1. Al2InGaO6 in R3, +0.8% uniaxial strain along [11-20]: DFT (PBEsol) cell volume per atom 9.7 Å³ per atom
2. Cu: DFT (PBEsol) cell volume per atom 11.3 Å³ per atom [expt.: volume = 11.49 Å³/atom (180 K, diffraction)]
3. cubic Br6K2Te in #225: DFT (PBE) cell volume per atom 36.6 Å³ per atom [expt.: volume = 34.47 Å³/atom (diffraction)]
4. W2GeSiO8 in Pmmm: DFT (PBE) cell volume per atom 10.4 Å³ per atom
5. TaNb2Bi3 in Cm: PET-OMat-S+D3(BJ) (machine-learned potential) cell volume per atom 22.5 Å³ per atom
6. tetragonal In2P3Tl in #119: DFT-LDA cell volume per atom 25.1 Å³ per atom
7. trigonal Cd6SeTe5 in #164: PET-MAD-S 1.6 (machine-learned potential) cell volume per atom 27.3 Å³ per atom
8. trigonal Cd2PbSSe2 in #164: AM05 cell volume per atom 23.5 Å³ per atom
9. monoclinic ordered Mg0.2Hg0.6Zn0.2Te in #8: SevenNet-l3i5 (machine-learned potential) cell volume per atom 34.9 Å³ per atom
10. orthorhombic BrSe in #41: rev-vdW-DF2 cell volume per atom 28.6 Å³ per atom [expt.: volume = 31.48 Å³/atom (diffraction)]
11. In2Al3P2As3 in R3m: MACE-MPA-0 (machine-learned potential) cell volume per atom 24.5 Å³ per atom
12. Gd2NiAsP in P63/mmc: PBE+U cell volume per atom 20.8 Å³ per atom
13. cubic BP, +3% uniaxial strain parallel to [111]: GFN1-xTB (tight binding) cell volume per atom 12.2 Å³ per atom [expt.: unstrained BP (F-43m): volume = 11.77 Å³/atom (diffraction)]
14. monoclinic Ge2Si2TaW in #12, (010) biaxial strain, ε = +2%: PET-MAD-S 1.6 (machine-learned potential) cell volume per atom 15.1 Å³ per atom
15. chalcopyrite CuInS2: CHGNet 0.3.0 (machine-learned potential) cell volume per atom 21.7 Å³ per atom [expt.: volume = 21.20 Å³/atom (diffraction)]
16. Ru5Pt3 in P-6m2, +1.6% biaxial strain in the (0001) plane: MACE-MPA-0 (machine-learned potential) cell volume per atom 14.8 Å³ per atom